## Ta (Im-3m)
PBEsol results
volume per atom: 17.7 A^3/atom
experiment: volume = 18.06 Å³/atom (diffraction)

## TiTaW2 (#99)
PBEsol results
θD from the mean sound velocity: 293.4 K

## AlBNP (#160)
PBEsol on HSE06 bands with spin–orbit coupling results
remark: doubtful
hole mobility along the c axis at 300 K: 13.89 cm²/(V s)

## TiSiC2 (P-4m2)
LDA results
θD from the mean sound velocity: 597.0 K

## LaAlGe (#109), biaxially strained by +1.2% in the (001) plane
r2SCAN results
remark: doubtful
density of states within about 0.2 eV of the Fermi energy: 0.224 states/eV per atom

## smithsonite (ZnCO3) (#167), at p = 10 GPa
PET-OMAD-S (machine-learned potential) results
bulk modulus: 178 GPa
experiment: ZnCO3 (R-3c) at ambient pressure: bulk modulus = 124 GPa (compression equation of state)

## Ag
PBEsol results
cell parameter a: 4.054 Å
volumetric mass density: 10.75 g/cc
average distance from each atom to its closest neighbor: 2.867 Å
shortest bond length from Ag to its first coordination sphere: 2.867 Å
distance from Ag to its farthest first-shell neighbor: 2.867 Å
experiment: a = 4.085 Å, density = 10.5 g/cm³ (cubic close-packed)

## Li2O (#225), at p = 8 GPa
PBEsol results
lowest optical phonon frequency at Γ (imaginary shown as negative): 521.0 cm-1
average lattice thermal conductivity at 300 K: 37.55 W/mK
average κL at 300 K (isotopically pure): 39.54 W/mK

## ordered K1.25Na0.75S (#215)
r2SCAN+D4 results
remark: doubtful: it includes the strain energy of another functional's geometry
alloy formation enthalpy from the Fm-3m parent compounds Na2S and K2S: 58.26 meV atom⁻¹

## CdTe
Stillinger-Weber (force field) results
volume per atom: 34.4 A^3/atom
experiment: volume = 34.01 Å³/atom (diffraction)

## K2NaInF6 (#225)
PBEsol results
volumetric mass density: 3.477 g/cc
average distance from each atom to its closest neighbor: 2.277 Å
cell parameter a: 8.574 Å
average of the 12 shortest interatomic distances from the K site: 3.032 Å

## ordered Mg0.75Zn0.25Se (#215)
PBEsol results
birefringence Δn (ne − no): 0.000

## rock-salt KBr (Fm-3m)
HSE06@PBE results
calculated minimum vertical band gap: 5.624 eV
experiment: band gap = 7.5 eV (NaCl structure, approximate value)

## WNi (#221)
revPBE results
density of states within about 0.2 eV of the Fermi energy: 1.487 states/eV per atom
mean carrier speed at the Fermi energy: 2.902 10⁵ m/s

## ordered Hf0.75Zr0.25N (#187)
PBE+SOC results
remark: doubtful
density of states within about 0.2 eV of the Fermi energy: 0.271 states/eV per atom

## ScAl2N3 (#156)
PBEsol results
bulk modulus: 176 GPa